Computed values

As measured, AuIn2 (Fm-3m) has a band gap of 0 eV (a metal, no gap). RPBE predicts that AuIn₂ (Fm3̄m) (compare: elements) has a RPBE band gap of 0.00 eV.
r2SCAN+rVV10 predicts that Cs₂(N₃)Cl(112) (P4/mbm) has an ionization energy of 4.59 eV.
r2SCAN+rVV10 gives fluorite-type SrCl₂ a net spin moment of 0.00 μB per atom.
diffusion Monte Carlo on cohesion (with LDA's fixed nodes, against r2SCAN) gives Ba₂MgSi₂O₇ (P4̄2₁m) a DMC correction to the cohesive energy of -0.03 eV atom⁻¹.
r2SCAN+DMFT at 600 K with a fixed double counting predicts that Th2Zn17-type Sm2Fe15Al2 (R-3m) (remark: 4f levels left out; 4f moments left out) has a smaller of the magnetic-ion shares of the valence and conduction band edge states in DMFT, taken as 0 when no gap exists or a wide band sets it of 0.00 % and an average long-lived magnetic moment of the Fe atoms from DMFT of 1.31 Bohr magnetons.
r²SCAN predicts that monazite-type TbPO₄(010) has a surface energy per unit area of 0.72 J/m².
Measurements on Fe3RhN (Pm-3m) find a net moment of 1.66 μB/atom (from the saturation magnetisation). r²SCAN predicts that antiperovskite Fe₃RhN has a net spin moment of 1.92 μB per atom.
r²SCAN predicts that HoCoAl₂(041) (Cmcm) (nonmagnetic calculation) has a work function Φ of 3.70 eV.